DFT results

Crystal & Symmetry & Case & Method & Remark & Result & lab value \\
\hline
Cs3RbSb2F10 & Amm2 & - & DFT-r2SCAN & - & ⟨ε∞⟩ 2.393; static refractive index n(0) averaged over directions 1.547 & - \\
L21 MnCo2Sn & - & +2.25% shear, axes [110] and [001] & r2SCAN+rVV10 & - & DOS within ~0.2 eV of EF 0.410 states/eV per atom; Fermi-surface average of vF 5.004 10⁵ m/s; spin polarisation near the Fermi level 24.84 %; largest single-site spin moment (m_max) 3.433 μ_B; energy relative to the unstrained structure 2.565 meV atom⁻¹; shear stress component 2.855 GPa & unstrained MnCo2Sn (L2_1, Fm-3m): ordered moment 3.6 μB (for Mn) \\
GeSi3 & R3m & -1.6% biaxial strain in the (0001) plane & PBE0 & - & calculated minimum direct band gap 2.780 eV & - \\
ZnHfN2 & I-42d & - & HLE17 & - & CBM effective mass 0.74 m_0 & - \\
SrCaSn2S4 & P2/m & - & DFT-r2SCAN & - & formation energy per atom -1.40 eV per atom & - \\
BaMg & Pm-3m & - & DFT-r2SCAN & - & DOS within ~0.2 eV of EF 0.813 states/eV per atom; Fermi-surface average of vF 5.288 10⁵ m/s; Voigt–Reuss–Hill shear modulus 11.89 GPa; Hill-averaged Young's modulus 28.84 GPa; elastic stiffness c11 25.18 GPa; elastic stiffness c12 12.51 GPa & - \\
MgPb2Se3 & P-3m1 & - & DFT-HSE06 & - & V/N 26.4 A^3/atom & - \\
SnCd5S2Te4 & Cm & - & DFT-PBEsol & - & calculated band gap 0.00 eV & - \\
TaRu5 & P-62m & - & DFT-PBEsol & without LO-TO splitting & maximum zone-center phonon frequency (no LO-TO splitting) 226 cm⁻¹ & - \\
TaNbTi2C3 & R3m & - & PET-MAD-S 1.6 (machine-learned potential) & doubtful: the cell is unstable against strain in DFT & B0 194 GPa & - \\
GaAl3N4 & P-43m & (001) biaxial strain, ε = +0.75% & evGW0@r2SCAN & - & calculated band gap 4.99 eV & GaAl3N4 (alloy, P63mc): band gap 5.2 eV (film, doped, 295 K, photoluminescence) \\
RhSn2 & Fm-3m & -2% biaxial strain in the (001) plane & rev-vdW-DF2 & - & V/N 22.2 A^3/atom & unstrained RhSn2 (I4/mcm): volume 19.37 Å³/atom (diffraction) \\